Crystal & Symmetry & System & expt. & Functional & Remark & Result \\
\hline
PdNi$_2$Si$_2$ & No. 127 & - & - & DFT-PBEsol & - & bulk modulus K 207 GPa \\
VCo$_3$ & No. 221 & $\mathrm{Hf_{V}}$, doped with 25% hafnium & - & WC+SOC & - & density of states N(E) averaged over approximately E$_F$ ± 0.4 eV 1.132 states/eV per atom \\
CoNiCuSi & No. 216 & $\mathrm{Ir_{Co}}$, site fraction 1/8 & - & DFT-PBEsol & - & unit cell dimension a 5.556 Å; average nearest-neighbor distance at the 8-coordinate dopant site 2.473 Å; ΔV$_{atom}$/V$_{atom}$ 1.593 % \\
Sc4PdNi3 & R-3m & (10-10) surface, 5.2 Å film & - & DFT-PBEsol & - & density of states N(E) averaged over approximately E$_F$ ± 0.2 eV 0.748 states/eV per atom \\
TaMoN & P4/nmm & Cd substituting for Mo, 1 in 8 & - & PET-OMat-S (machine-learned potential) & - & substitution energy E$_{sub}$ 2.84 eV \\
Cs$_2$MgFeH$_6$ & No. 164 & - & - & DFT-PBEsol & - & m$_e$* 1.02 m₀ \\
ordered W$_{0.25}$Mo$_{0.75}$S$_{1.5}$Te$_{0.5}$ & No. 156 & $\mathrm{Re_{Mo}}$ (site 1 of 3), site fraction 1/9 & - & r²SCAN+rVV10 & - & unit cell dimension a 3.267 Å; unit cell dimension c 25.77 Å; average nearest-neighbor distance at the 6-coordinate dopant site 2.392 Å; ΔV$_{atom}$/V$_{atom}$ 0.203 % \\
ordered W$_{0.5}$Mo$_{0.5}$Ru$_2$Ir & No. 38 & neutral $\mathrm{V_{Ir}}$, supercell of 32 atoms & - & DFT-PBEsol & - & density of states N(E) averaged over approximately E$_F$ ± 0.4 eV 0.781 states/eV per atom \\
ordered PbS$_{0.75}$Te$_{0.25}$ & No. 6 & $\mathrm{Bi_{Pb}}$ (site 1 of 4), site fraction 1/16 & - & r²SCAN+rVV10 & - & substitution energy E$_{sub}$ 1.11 eV \\
PtSSe & No. 12 & two-dimensional crystal, 4 layers thick & - & BEEF-vdW & - & CBM depth below vacuum 5.01 eV \\
NbWSi$_2$C$_4$ & No. 156 & neutral $\mathrm{V_{W}}$, 32-atom cell, μ$_i$ = μ$_i$(pure element) & - & SevenNet-0 (machine-learned potential) & - & E$_{form}$ 4.31 eV \\
La$_2$NTe & No. 66 & neutral $\mathrm{V_{N}}$, supercell of 32 atoms & - & DFT (r2SCAN) & - & average outward breathing displacement of the defect's nearest neighbours 0.178 Å; largest displacement magnitude among host-lattice atoms 0.180 Å \\
MgPt$_5$Al$_2$(100) & No. 139 & 8.0 Å slab & - & hybrid DFT (HSE06) & - & density of states N(E) averaged over approximately E$_F$ ± 0.2 eV 0.318 states/eV per atom \\
KTlO(010) & No. 12 & 3.6 Å slab & - & hybrid DFT (HSE06) & - & surface energy σ 0.26 J m⁻² \\
RhPtPdSn & No. 47 & neutral $\mathrm{V_{Pt}}$, 32-atom cell, μ$_i$ = μ$_i$(pure element) & - & hybrid DFT (HSE06) & doubtful: it includes the strain energy of another functional's geometry & E$_{form}$ 1.50 eV \\
Y$_6$RhZn & No. 12 & $\mathrm{Ga_{Zn}}$, site fraction 1/4 & - & DFT-PBEsol & - & density of states N(E) averaged over approximately E$_F$ ± 0.4 eV 1.242 states/eV per atom \\
InB$_3$P$_2$As$_2$ & No. 38 & $\mathrm{Cd_{In}}$, doped with 25% cadmium & - & DFT (r2SCAN) & - & density of states N(E) averaged over approximately E$_F$ ± 0.4 eV 0.084 states/eV per atom \\
ordered Sn$_{0.2}$Ge$_{0.8}$S$_{0.8}$Se$_{0.2}$ & No. 8 & - & - & DFT-PBEsol & - & calculated largest gap near E$_F$ 0.228 eV; calculated energy separation between the highest filled and lowest empty states 0.228 eV \\
gallium antimonide(001) & No. 136 & 8.7 Å slab & bulk GaSb (F-43m): band gap = 0.67 eV & vdW-DF-cx & - & calculated bandgap 0.73 eV \\
CaMgGe & Pnma & (100) surface, 11.1 Å film & - & hybrid DFT (HSE06) & - & mean nearest-neighbour distance 2.854 Å; film thickness measured between the outermost atomic centers 10.47 Å; minimum distance between any two atoms 2.690 Å \\
NiAgCu$_2$ & No. 160 & - & - & DFT (LDA) & doubtful: it includes the strain energy of another functional's geometry & heat of formation 0.18 eV/atom \\
MgCdZnO$_3$ & No. 186 & neutral $\mathrm{V_{Cd}}$, supercell of 48 atoms & - & DFT (r2SCAN) & - & average outward breathing displacement of the defect's nearest neighbours 0.097 Å; largest displacement magnitude among host-lattice atoms 0.294 Å \\
silver tricyanomethanide & No. 46 & $\mathrm{Cu_{Ag}}$, site fraction 1/4 & - & r²SCAN+D4 & - & substitution energy E$_{sub}$ -0.60 eV \\
Li$_3$Ag$_4$Au$_4$ & No. 8 & - & - & DFT-PBEsol & - & heat of formation -0.28 eV/atom \\